Crystal & Symmetry & Case & Functional & Remark & Result & observed \\
\hline
copper(II) aluminate spinel & - & - & GGA-PBEsol & - & volume 9.4 Å³ per atom & volume = 9.40 Å³/atom (diffraction) \\
Sn$_4$SeTe$_3$ & #123 & in the unit cell of Ge$_4$SeTe$_3$ & LDA & - & calculated band gap 0.00 eV & - \\
low quartz (silicon(IV) oxide) & - & (0001) in-plane biaxial strain of -1.2% & GGA-PBEsol & - & volume 12.6 Å³ per atom & unstrained SiO2 (P3221): volume = 12.56 Å³/atom (diffraction) \\
GePtS$_2$Se$_2$ & #156 & - & PBE+D3(BJ) & - & density 6.747 g/cm³; mean distance to the nearest neighbour 2.469 Å; lattice constant a 3.591 Å; lattice constant c 21.59 Å; mean distance from the Ge site to its 6 nearest neighbours 2.518 Å & - \\
Zr$_3$Si$_3$N$_8$ & #146 & uniaxial [0001] strain of -1% & GGA-PBE & - & hole mass (harmonic mean over directions) 1.873 m_e; energy relative to the unstrained cell 1.166 meV/atom; uniaxial stress, positive in tension -3.051 GPa & - \\
Nb6CoCu & Pm-3 & +0.8% uniaxial strain along [001] & SevenNet-l3i5 (machine-learned potential) & - & energy relative to the unstrained cell 0.559 meV/atom; uniaxial stress, positive in tension 1.325 GPa & - \\
scandium sesquiselenide & #166 & - & r2SCAN+rVV10 & without LO-TO splitting & highest zone-center phonon frequency 297 cm⁻¹ & - \\
MoPF & #187 & - & rev-vdW-DF2 & - & density of states within about 0.2 eV of the Fermi level 0.858 states/eV per atom; spin polarisation near the Fermi level 35.86 %; largest spin moment on one atom 0.533 μB & - \\
In2S2Se & Cc & -1.5% biaxial strain in the (001) plane & GGA-PBEsol & doubtful: the gap is so narrow that the bands may be crossed or inverted & calculated band gap 0.06 eV & - \\
ilmenite-type MgSnO3 & R-3 & - & PET-OMAD-S (machine-learned potential) & - & volume 11.3 Å³ per atom & - \\
Ni4GeSi3 & Pm & +2% biaxial strain in the (001) plane & GGA-PBEsol & - & density of states within about 0.2 eV of the Fermi level 0.272 states/eV per atom & - \\
tantalum tin selenide (TaSnSe$_4$) & #164 & - & r2SCAN+rVV10 & - & density of states within about 0.2 eV of the Fermi level 0.350 states/eV per atom & - \\